ordered AlSe0.75S0.25 (P3m1) by r²SCAN+D3(BJ) → theoretical direct band gap 2.722 eV
Co16Mn6Ge7 (Fm-3m) by PBE → theoretical band gap on the k-point mesh, which may exceed the true gap (0 if below 0.1 eV) 0.00 eV
MnAgAs (P4/nmm) by PET-OMat-S (machine-learned potential) → min. optical phonon freq. at Γ (imag. as negative) 18.30 cm-1
CaZrAl8 (C2/m) by PET-OMat-S (machine-learned potential) → min. optical phonon freq. at Γ (imag. as negative) 63.20 cm-1
LiCo2GaO4 (C2/m), at 16 GPa by r²SCAN+SOC → theoretical energy band gap 0.00 eV
CsLiCrO4 (F-43m), -1.5% biaxial strain in the (111) plane by PET-MAD-S 1.6 (machine-learned potential) → E_strained − E_unstrained 2.142 meV per atom, average in-plane normal stress (+ tensile, − compressive) -1.172 GPa
TaNb2AsO10 (Amm2) by PBE (remark: without LO-TO splitting) → ω_max(Γ) 962 cm-1
NiCo2Ru (P4/mmm) by PBE → mass density 9.872 g cm⁻³, average nearest-neighbor distance 2.543 angstrom, a-axis lattice constant 3.612 angstrom, unit-cell parameter c 3.580 angstrom, mean bond length between the Ru site and its 12 nearest neighbours 2.546 angstrom
In6Te7 (P2_1/m) by MACE-MPA-0 (machine-learned potential) → volume per atom 32.6 Å3/atom
CuNi2Co (P-6m2), using the CoAg2Cu cell parameters by r2SCAN → density of states within about 0.2 eV of the Fermi energy 1.224 states/eV per atom, Fermi velocity averaged over the Fermi surface 3.066 10⁵ m/s, DOS spin polarization near E_F -72.45 %, highest spin magnetic moment among all atomic sites 2.159 μ_B
Ge5C3 (P3m1), under an applied pressure of 4 GPa by r2SCAN → volumetric change -3.815 %
NbSiC2 (P3m1), +2% (0001) biaxial strain by WC → theoretical energy band gap 0.00 eV
Bi2O2Se (I4/mmm), +0.75% [001] uniaxial strain by PBEsol → E_strained − E_unstrained 0.358 meV per atom, axial stress under uniaxial loading (tensile positive) 0.797 GPa
zinc-blende AlSb by PET-MAD-S 1.6 (machine-learned potential) → B_0 51 GPa [lab value: bulk modulus = 58.2 GPa]
InSbSeTe2 (R3m), using the BiSbSeTe2 cell parameters by PBE+D3(BJ) → average nearest-neighbor distance 2.953 angstrom, mean bond length between the In site and its 6 nearest neighbours 2.943 angstrom
ordered WS1.5Se0.5 (P2/m) by PBE+rVV10L (remark: doubtful: it includes the strain energy of another functional's geometry) → E − E(Pmm2 ordering) -1.387 meV per atom